Simulation summary

MoSeTe in P-6m2 (P-6m2 ordered phase, 7% dissimilar pairs) was studied in optB88-vdW (remark: doubtful: it includes the strain energy of another functional's geometry), where its energy measured from that of the P-6m2 ordering with an unlike-pair fraction of 0% equals -0.444 meV per atom.
Within PET-OMAD-S (machine-learned potential), Pb3Ag3AsP2 in P-6 (remark: without LO-TO splitting) is found to have a highest optical phonon frequency at Γ of 202 cm⁻¹.
Nb3O8W in Cmmm (+2% isotropic strain within the (010) plane) was studied in PET-OMat-S (machine-learned potential), where its strain energy per atom equals 13.66 meV per atom and its average of the two in-plane principal stresses (tension taken as positive) equals 8.070 GPa.
NiW in Pmm2 was studied in r²SCAN (remark: doubtful: it includes the strain energy of another functional's geometry), where its E_form equals 0.15 eV per atom.
Within PBE+D3(BJ), ordered InTe0.5Se0.5 in R3m is found to have a c44 of 9.92 GPa and a Poisson's ratio (Hill) of 0.275.
ordered Hf0.5Zr0.5O2 in Pc (+0.5% isotropic strain within the (010) plane) was studied in r²SCAN, where its lowest Γ-point phonon frequency excluding acoustic modes (imaginary reported as negative) equals 101.3 cm⁻¹, its direction-averaged optical dielectric constant equals 4.688 and its static refractive index n(0) averaged over directions equals 2.165.
Within PET-OMat-S (machine-learned potential), ordered Ta0.5Nb0.5VO5 in Pm (-0.5% isotropic strain within the (100) plane) is found to have a volume of 16.4 Å³ per atom.
ordered W0.5Mo0.5N in P-3m1 (under uniaxial strain of +3% in the [1-100] direction) was studied in PBEsol, where its mean transverse strain ε_trans equals -0.732 %.
Experimentally, As2BaMn2 (ThCr2Si2 type, I4/mmm) has an ordered moment of 3.9 μB (for Mn). As2BaMn2 in I4/mmm (AFM, alternating (110) planes) was studied in PBE, where its N(E) within ~0.4 eV of EF equals 0.392 states/eV per atom, its maximum local spin moment equals 3.498 μB and its energy referenced to the solution from a ferromagnetic initial guess equals -114.1 meV per Mn atom.
Within PBE, rhombohedral NaNbO3 in R3c (under uniaxial strain of -0.75% in the [0001] direction) (remark: doubtful) is found to have an electron band mass of 1.00 m0.
Within PBE, Ru2Si2SrTa in P4mm is found to have a volumetric mass density of 7.233 g/cm³, an average nearest-neighbor distance of 2.600 Å, an a-axis length of 4.100 Å, a c lattice constant of 7.198 Å and an average distance from the Ta site to its 9 nearest neighbors of 2.796 Å.
Within PBE, Mo3Si2Zr3 in R32 (remark: doubtful: it includes the strain energy of another functional's geometry) is found to have an E_form of -0.28 eV per atom.
wurtzite Si0.5Ge0.5 in P63mc was studied in PBE, where its G_VRH equals 55.04 GPa, its Young's modulus (Voigt–Reuss–Hill average) equals 132.6 GPa and its structural energy difference relative to the Imm2 form equals 19.45 meV per atom.
Within rigid-ion Morse (force field), Nd2NiO4 in I4/mmm ((110) in-plane biaxial strain of +2%, no out-of-plane cell relaxation) is found to have a strain energy per atom of 9.074 meV per atom and an average of the two in-plane principal stresses (tension taken as positive) of 4.937 GPa.
Within r²SCAN, CsOSeTi in Pmm2 (remark: doubtful: it includes the strain energy of another functional's geometry) is found to have an E_form of -1.74 eV per atom.
A freestanding sheet of Sc2Se2Te was studied in PBEsol (remark: doubtful), where its ionization potential equals 5.37 eV.
Experimentally, ZnSe0.5Te0.5 (alloy, F-43m) has a band gap of 2.3 eV. Within PBE, ordered ZnSe0.5Te0.5 in R3m is found to have a calculated band gap of 0.48 eV.
GeSiTa in Cm (at the lattice parameters of WGeSi) was studied in r²SCAN, where its N(E) within ~0.2 eV of EF equals 0.225 states/eV per atom.
Within PET-OMAD-S (machine-learned potential), NNb2Si in P4/mmm is found to have a lowest Γ-point phonon frequency excluding acoustic modes (imaginary reported as negative) of -188.2 cm⁻¹.
Within PBEsol, MgO3Zn2 in C2/m (-1.5% isotropic strain within the (001) plane) is found to have a strain energy per atom of 5.024 meV per atom and an average of the two in-plane principal stresses (tension taken as positive) of -5.418 GPa.
Within PBEsol, AsSbSTe2 in Pm is found to have an average distance from the As site to its 6 nearest neighbors of 2.838 Å.
Within PBE, AuCuSe4V2 in P-6m2 is found to have a volume of 19.3 Å³ per atom.
Within HSE06, a freestanding sheet of BiCl4Cu is found to have a calculated band gap of 2.32 eV.
Within LDA, BaCdPF in P4/nmm (+4.5% biaxial strain in the (001) plane) is found to have a strain energy per atom of 23.74 meV per atom and an average of the two in-plane principal stresses (tension taken as positive) of 3.823 GPa.